Simulation summary

rhombohedral RuLaSrBaO6 (space group No. 146) | PBEsol | net spin moment 0.30 μ_B/atom
β-CuCl, (10-10) surface, film thickness 9.9 Å | PET-OMAD-S+D3(BJ) (machine-learned potential) (remark: doubtful: the cells may differ in a second way, such as a distortion that only some of them made, so their differences needn't come from the stated change) | surface energy σ 0.14 J/m^2
trigonal Cd2PCl (space group No. 156), (11-20) surface, film thickness 6.5 Å | HSE06 | conduction band minimum below the vacuum level 3.82 eV
wurtzite ZnTe (space group P63mc), (10-10) surface, 3.7 Å film | HSE06@PBE | calculated E_g^dir 3.056 eV; vs experiment: ZnTe (P63mc): band gap = 2.3 eV (nanostructure, micro-photoluminescence of single nanowires at room temperature)
B2 AgMg, (110) surface, film thickness 7.0 Å | PBEsol | surface energy σ 0.98 J/m^2
trigonal Ga4In8PNSb10 (space group No. 156) | r2SCAN | ΔE_f -0.12 eV atom⁻¹
trigonal Ga4Te2SeS (space group No. 156), P on the S site, site fraction 1/4 | LDA | calculated gap between the highest occupied and lowest unoccupied levels 0.000 eV
rock-salt LiCl (space group No. 225) | SevenNet-0 (machine-learned potential) | cell volume per atom 16.9 Å³/atom; vs experiment: volume = 17.00 Å³/atom (diffraction)
CrB-type ScSi, (001) surface, film thickness 7.3 Å | PET-OMAD-S (machine-learned potential) | surface energy σ 1.56 J/m^2
rhombohedral NbBiNa2O6 (space group No. 146), neutral vacant Na site (site 1 of 2), 30-atom host supercell | PBEsol | average outward displacement of the defect's nearest neighbors 0.090 Å | maximum atomic displacement in the host lattice 0.141 Å
FeNi2 (space group I4/mmm), (001) surface, 5.3 Å film | PBE | near-Fermi-level density of states (DOS, window half-width ≈ 0.2 eV) 0.938 states/eV per atom | electron spin polarization in an energy window around E_F -60.19 % | max. atomic spin moment m_s 2.676 Bohr magnetons
orthorhombic SnNi8GeSi6 (space group No. 38) | MACE-MPA-0 (machine-learned potential) (remark: doubtful: it relaxed to a cell whose proportions differ from the given one's by over 8%) | transverse sound velocity v_t of the polycrystalline aggregate 2.859 km s⁻¹ | elastic Debye temperature θ_D 413.1 K
monoclinic NiCoRu (space group No. 11) | vdW-DF | net spin moment 0.46 μ_B/atom
rhombohedral Cd2SSe (space group No. 166), neutral Cd interstitial, 28-atom host supercell | PBE | maximum atomic displacement in the host lattice 0.497 Å
Na3BiO4 (space group P2/c) | HSE06+D3(BJ) (remark: doubtful) | calculated width of the largest electronic gap close to E_F 2.544 eV; vs experiment: band gap = 2.61 eV (monoclinic, powder)
In2GaP3 (space group Imm2), (100) surface, 6.1 Å film | PBEsol | ⟨d_NN⟩ 2.411 Å | slab thickness d between the centres of the outermost atoms 4.552 Å | shortest interatomic contact 2.314 Å
Ni2GeSi (space group Pmn21), (010) surface, 10.7 Å film | PBE | calculated bandgap 0.00 eV
Sn3Ge3SeS2Te3 (space group Cm) | MACE-MPA-0 (machine-learned potential) | transverse sound velocity v_t of the polycrystalline aggregate 1.617 km s⁻¹ | elastic Debye temperature θ_D 177.6 K
rhombohedral Ni4Pd8PtCo3 (space group No. 160) | PBEsol (remark: doubtful) | near-Fermi-level density of states (DOS, window half-width ≈ 0.4 eV) 1.340 states/eV per atom
tetragonal CaCO (space group No. 107), (100) surface, film thickness 5.4 Å | PBE | WF 2.59 eV
hexagonal InNbScC (space group No. 186), (10-10) surface, film thickness 14.1 Å | PBEsol | WF 2.69 eV
tetragonal PtRu (space group No. 123) | PBEsol | D_calc 17.41 g/cm^3 | ⟨d_NN⟩ 2.700 Å | average distance from Pt to its 12 nearest neighbors 2.713 Å | average distance from Ru to its 12 nearest neighbors 2.713 Å
rhombohedral AuRb3O2 (space group No. 167), neutral vacant Rb site, 24-atom host supercell | PBE | max. atomic spin moment m_s 0.082 Bohr magnetons
VHfO4, (110)-oriented film, thickness ≈ 7 Å, indexed as {100} in the underlying tetragonal cell, Se substituted for the outermost O | r2SCAN (remark: doubtful) | WF 5.82 eV